{"formula": "KO2Cl", "sg": "Cmcm, no. 63", "case": "P_O, doped with 12.5% phosphorus", "xc": "HSE06 hybrid DFT", "calculated widest gap near the Fermi level [eV]": 2.218, "calculated gap between filled and empty levels [eV]": 2.218, "net spin moment of the cell [μB]": 1, "largest spin moment on one atom [μB]": 0.321}
{"formula": "FeLiC2O6", "sg": "R-3, no. 148", "xc": "r2SCAN meta-GGA", "remark": "not the ground state", "calculated widest gap near the Fermi level [eV]": 1.525, "calculated gap between filled and empty levels [eV]": 1.525}
{"formula": "monoclinic NbAlO4", "case": "Ga_Al, doped with 25% gallium", "xc": "HISS", "calculated widest gap near the Fermi level [eV]": 6.043, "calculated gap between filled and empty levels [eV]": 6.043}
{"formula": "Ca3SiO", "sg": "Pm-3m, no. 221", "case": "P_Si, substitution level 1/7", "xc": "HSE06 hybrid DFT", "calculated widest gap near the Fermi level [eV]": 0.543, "calculated gap between filled and empty levels [eV]": 0.000, "experiment": "undoped Ca3SiO (Pnma): band gap = 0.87 eV (powder, diffuse reflectance)"}